{"formula": "LiGdSe2", "sg": "R-3m", "xc": "RPBE+U", "maximum atom-resolved spin moment [μ_B]": 6.857}
{"formula": "LaFe9Si4", "sg": "I4/mcm", "xc": "DFT-PBE", "maximum atom-resolved spin moment [μ_B]": 1.710}
{"formula": "NiAs-type chromium monotelluride", "case": "spins ferromagnetic", "xc": "DFT-PBE", "maximum atom-resolved spin moment [μ_B]": 3.632, "expt.": "CrTe (NiAs type, P63/mmc): ordered moment = 2.45 μB (for Cr)"}
{"formula": "manganese phosphorus trisulfide (MnPS3)", "sg": "C2/m", "case": "-1.5% uniaxial strain along [100]", "xc": "DFT (LDA)", "maximum atom-resolved spin moment [μ_B]": 3.981, "expt.": "unstrained MnPS3 (C2/m): ordered moment = 4.43 μB (for Mn, by neutron diffraction)"}